DFT results

crystal; symmetry; system; method; remark; result; experimental value
Fe2BaSe4; I4/m, #87; (100) slab, 3.8 Å thick film; HSE06; -; max. atomic spin moment ms 3.016 μ_B; -
CrKCs2Br6; Fm-3m, #225; (110) slab, 15.7 Å thick film; HSE12; -; max. atomic spin moment ms 3.037 μ_B; -
AlBi2ScO6; P21/c, #14; Si atom occupying a Bi lattice site, 1 in every 8 substituted; r2SCAN; doubtful: differences from other cells or methods may come from unequal k-meshes, smearings or other settings; max. atomic spin moment ms 0.173 μ_B; -
Pd2CoFe; I4/mmm, #139; (100) slab, 3.7 Å thick film; HSE06; doubtful: the result may have an error that comes from the set-up or the analysis; max. atomic spin moment ms 3.501 μ_B; -
CmCl3; P63/m; (10-10) surface, 6.4 Å film; r2SCAN; -; max. atomic spin moment ms 6.749 μ_B; -
Cr2Mg2O7; C2/m, #12; (110) slab, 14.8 Å thick film; HSE06; -; max. atomic spin moment ms 1.896 μ_B; -
PuOF; P4/nmm, #129; (100) slab, 9.8 Å thick film; HSE06; -; max. atomic spin moment ms 4.346 μ_B; -
VMgO3; Cmcm, #63; Ta atom occupying a vanadium lattice site, 1 in every 6 substituted; r2SCAN; -; max. atomic spin moment ms 0.927 μ_B; -
V2Nb2SrO11; Cm, #8; Hf atom occupying a vanadium lattice site (site 1 of 2), 1 in every 4 substituted; PBEsol; doubtful: two programs disagree under PBEsol; max. atomic spin moment ms 0.590 μ_B; -
MnMgRbCsF6; Pmmm, #47; -; mBEEF; -; max. atomic spin moment ms 4.662 μ_B; -
NiCoLa2O5; P-1, #2; -; HISS; -; max. atomic spin moment ms 2.634 μ_B; -
monoclinic CoGeO3; -; (001) slab, 7.4 Å thick film; HSE06; -; max. atomic spin moment ms 2.703 μ_B; -
FeTeO3F; P21/c; -; PBEsol; not the ground state; max. atomic spin moment ms 3.874 μ_B; -
MnCO3; P2/c, #13; -; LDA; not the ground state; max. atomic spin moment ms 4.807 μ_B; MnCO3 (calcite, R-3c): ordered moment = 5 μB (for Mn)
NaSr2RuO6; P21/c; -; MS-PBEl; -; max. atomic spin moment ms 0.652 μ_B; -
HNiOCl; P63mc; (11-20) surface, 5.0 Å film; r2SCAN+rVV10; -; max. atomic spin moment ms 1.662 μ_B; -
Er2O2Se; P-3m1, #164; -; HISS; -; max. atomic spin moment ms 2.971 μ_B; -
VCsSe2; C2/c, #15; (001) slab, 10.6 Å thick film; LDA; -; max. atomic spin moment ms 2.253 μ_B; -
V2CuF12; P-1, #2; -; r2SCAN+D3(BJ)-ATM; -; max. atomic spin moment ms 0.797 μ_B; -
CrLaP2O8; P-3, #147; -; r2SCAN; -; max. atomic spin moment ms 2.555 μ_B; -
β-FeB4O7; -; Cu atom occupying a Fe lattice site, 1 in every 4 substituted; r2SCAN+rVV10; doubtful: the run may have ended in a false, metastable or unconverged electronic or spin state; max. atomic spin moment ms 3.603 μ_B; -
xenotime-type HoAsO4; -; -; HSEsol; -; max. atomic spin moment ms 3.953 μ_B; -
IrCa4O6; R-3c, #167; -; PBEsol; -; max. atomic spin moment ms 0.478 μ_B; ordered moment = 0.42 μB (for Ir, 4 K, neutron powder diffraction)
Al8FeMn7; I4/mmm, #139; near configuration; r2SCAN; doubtful; max. atomic spin moment ms 3.362 μ_B; -
Na3CrO4; I-42m; (100) surface, 5.0 Å film; r2SCAN; -; max. atomic spin moment ms 0.799 μ_B; -
NiCo4Fe; P3m1, #156; (11-20) slab, 7.4 Å thick film; r2SCAN; -; max. atomic spin moment ms 3.243 μ_B; -
Rb2ReI6; Fm-3m; (111) surface, 6.5 Å film; TASK; not the ground state; max. atomic spin moment ms 2.858 μ_B; -
Ni3Se4O10Cl2; C2/m, #12; -; LDA+SOC; not the ground state; "max. atomic spin moment ms 1.505 μ_B; magnitude of the largest atomic orbital magnetic moment 0.194 μ_B"; -
MoY3O6; R-3, #148; -; LAK; -; max. atomic spin moment ms 2.491 μ_B; -
PbFCl-type EuOCl; P4/nmm; -; HSE12; -; max. atomic spin moment ms 5.960 μ_B; -
FeBa3O4; R-3c, #167; Ga atom occupying a Fe lattice site, 1 in every 4 substituted; r2SCAN; -; max. atomic spin moment ms 3.214 μ_B; -
W2CuCaO8; P-1, #2; -; SOGGA; -; max. atomic spin moment ms 0.591 μ_B; -